KNa2GdBr6 (R3) / r2SCAN+rVV10, for one domain at 0 K / magnitude of the longitudinal piezoelectric coefficient d_33 along c 11.5 pC/N
Zr2Al4C5 (R-3m) / r2SCAN, at 300 K with vibrations / V(300 K) from r2SCAN with phonon contributions 12.15 Å3/atom; vs experiment: Zr2Al4C5 (R3m): volume 11.86 Å³/atom (diffraction)
Sr2ZnS3 (Pnma) / r2SCAN+rVV10 / theoretical smallest direct gap 2.73 eV
Zr8C3N2 (C2/m) / DFT-r2SCAN / shear modulus G 97 GPa / Young's modulus 243 GPa
gamma-Fe2WO6 / a learned potential, harmonic, on a structure that the potential relaxed and DFT didn't / frequency of the softest zone-centre optic mode with a machine-learning interatomic potential (negative when imaginary) 27 cm⁻¹ / MLIP highest zone-center phonon frequency without the non-analytical correction 856 cm⁻¹ / MLIP-predicted frequency of the softest cell-doubling mode (negative for an unstable mode) 22 cm⁻¹ / wavenumber of the largest imaginary mode from a machine-learned force field (written as negative, 0 if absent) 0 cm⁻¹ / maximum phonon frequency (machine-learning potential) 856 cm⁻¹ / average phonon frequency from a machine-learning interatomic potential 378 cm⁻¹
Zn3MnS4 (P3m1) / DFT-r2SCAN / largest atomic magnetic moment 4.10 μ_B / spontaneous magnetization 0.00 T / energy gain of the FM state over the most stable alternative spin configuration -135 meV per magnetic atom
Sr3Zn4Al2 (C2/m), (401) surface / DFT-r2SCAN / E_surf 0.76 J m-2
Ba4ZrN4 (P-1), temperature: 300, grain: 20, mass of: Ba, mass: 56.4 / Boltzmann equation in r2SCAN, with Ba's mass set to 56.4 / orientation-averaged phonon thermal conductivity at 300 K from the Boltzmann transport equation using r²SCAN and a modified mass for one element 1.34 W/m·K / largest eigenvalue of κ_lat (r2SCAN, phonon BTE, T = 300 K, one element's mass altered) 1.59 W/m·K / smallest principal component of the lattice thermal conductivity tensor at 300 K from the Boltzmann transport equation with r²SCAN and a modified mass for one element 1.18 W/m·K / lattice thermal conductivity anisotropy κ_max/κ_min at 300 K with one element's mass changed (BTE, r2SCAN) 1.34 / direction-averaged κ_L at 300 K without isotope scattering (r2SCAN phonon BTE, modified atomic mass for one element) 1.34 W/m·K / average frequency-normalised phonon broadening at 300 K from Boltzmann transport in r2SCAN with a modified mass for one element 7.02 %
Ag2CdGeTe3Se (Cm), (221) surface / r2SCAN+rVV10 / E_surf 0.40 J m-2
Zr6PdZn (I4/mmm) / DFT-r2SCAN / magnetization M 0.00 μB/atom
Pt2InTe3 (P-3m1) / DFT-r2SCAN / incompressibility 43 GPa
MgCdSe2 (P-4m2) / r2SCANh (remark: without LO-TO splitting) / maximum zone-center phonon frequency (no LO-TO splitting) 285 cm⁻¹